DFT results

At the r2SCAN meta-GGA level, Al4Ga2O9 (P-3c1) shows a volume of 8.9 Å³/atom.
According to HSE06+D3, In7Mg8S4SbSe16 (P3m1) has a volume of 24.0 Å³/atom.
At the r2SCAN meta-GGA level, SmMn6Ge6 (P6/mmm) shows a volume of 14.8 Å³/atom.
At the r²SCAN+rVV10 level, AuBiK2 (Cmcm) shows a volume of 34.4 Å³/atom.
According to r²SCANh, Zn8Ga15Ge8SbN32 (I-4) has a volume of 11.5 Å³/atom.
According to r²SCAN+rVV10, FeB-type YPt (Pnma) has a volume of 21.8 Å³/atom.
At the r2SCAN meta-GGA level, Hf3ZrO8 (P-4m2) shows a volume of 14.1 Å³/atom.
At the r2SCAN meta-GGA level, BNaO2 (R-3c) shows a volume of 10.7 Å³/atom. When BNaO2 (R-3c) is measured, the volume is 11.08 Å³/atom (diffraction).